Calculated properties

Pb2CoReO6 (space group #87) by PBE+U (remark: doubtful) => net moment 0.2 μB/atom
Hf2Zr3O10 (space group #139), (001) in-plane biaxial strain of +2%, no out-of-plane cell relaxation by PET-OMAD-S (machine-learned potential) => energy relative to the unstrained cell 16.38 meV/atom, mean in-plane stress, positive in tension 11.61 GPa
Ni by DFT (PBE) => elastic Debye temperature 489.5 K; vs experimental value: Debye temperature 375 K (fcc, mean value)
In3GaSbP3 (space group #160), biaxially strained by -0.5% in the (0001) plane by PET-OMAD-S (machine-learned potential) => lowest optical phonon at the zone centre (negative if imaginary) 50.27 cm⁻¹
PbSnO3 (space group #87) by DFT (PBE) => computed smallest direct gap 1.728 eV; vs experimental value: PbSnO3 (Fd-3m): band gap 2.8 eV (powder, UV-vis diffuse reflectance)
Cu by DFT (LDA) => density of states within about 0.2 eV of the Fermi level 0.295 states/eV per atom, mean Fermi velocity 11.02 10⁵ m/s
Pb4Te3Se (space group Pm-3m), on the lattice of Ba4Te3Se by hybrid DFT (HSE06) => computed smallest direct gap 0.748 eV
CaPbHf2O6 (space group #38) by SevenNet-0 (machine-learned potential) (remark: without LO-TO splitting) => top optical phonon 758 cm-1
CsPbBrCl2 (space group P4/mmm), +0.75% uniaxial strain along [001] by GW (G0W0 from PBE) => computed smallest direct gap 2.706 eV; vs experimental value: unstrained CsPbBrCl2 (alloy, Pnma): band gap 2.88 eV
Sr2TiSnO6 (space group #87), pressurized to 6 GPa by DFT (PBE) => static permittivity 28
HfB (space group #225), at the lattice parameters of HfC by revPBE => density of states within about 0.2 eV of the Fermi level 0.498 states/eV per atom, mean Fermi velocity 7.228 10⁵ m/s
CdZnS2 (space group #156) by DFT (PBE) => energy of formation -0.7 eV/atom
hcp Ti, pressurized to 16 GPa by MACE-MPA-0 (machine-learned potential) => volume 16 Å³/atom; vs experimental value: Ti (P63/mmc) at ambient pressure: volume 17.64 Å³/atom (diffraction)
WO3 (space group #221), under uniaxial strain of -4.5% in the [001] direction by vdW-DF-cx (remark: without LO-TO splitting) => top optical phonon 809 cm-1
Rb4SnPtBr12 (space group P-3m1) by DFT (PBEsol) => computed band gap 1.3 eV
Cr3CoS4Br4, sheet, uniaxially strained by +1.2% along a shortest lattice vector by DFT (PBEsol) => transverse strain in the plane -0.133 %
Fe4RhCo3 (space group #123), biaxially strained by -1.2% in the (001) plane by DFT (PBEsol) => lattice constant a 3.966 Å, lattice constant c 5.822 Å, density 9.124 g/cm³, mean distance to the nearest neighbour 2.442 Å, shortest distance from Co to its first shell of neighbours 2.423 Å, longest distance from Co to its first shell of neighbours 2.497 Å
MgAgZn2 (space group #225) by PBE+D3(BJ) => density of states within about 0.2 eV of the Fermi level 0.238 states/eV per atom, mean Fermi velocity 13.07 10⁵ m/s
TaInAs (space group #5) by PET-OMat-S (machine-learned potential) => volume 20 Å³/atom
CuGaBr4 (space group #12), under uniaxial strain of +1% in the [010] direction by DFT (LDA) => energy relative to the unstrained cell 0.421 meV/atom, uniaxial stress, positive in tension 0.587 GPa
weberite-type Y3TaO7 (space group #20) by DFT (PBEsol) => longest distance from Y to its first shell of neighbours 2.426 Å
rock-salt GaN (space group #225) by DFT (PBEsol) => volume 9 Å³/atom; vs experimental value: GaN (P63mc): volume 11.52 Å³/atom (diffraction)
Sr2LaRuO6 (space group #148) by vdW-DF => hole mass (harmonic mean over directions) 3.954 m_e, largest spin moment on one atom 1.938 μB
HfZrVN3 (space group #156) by PET-MAD-S 1.6 (machine-learned potential) => volume 11 Å³/atom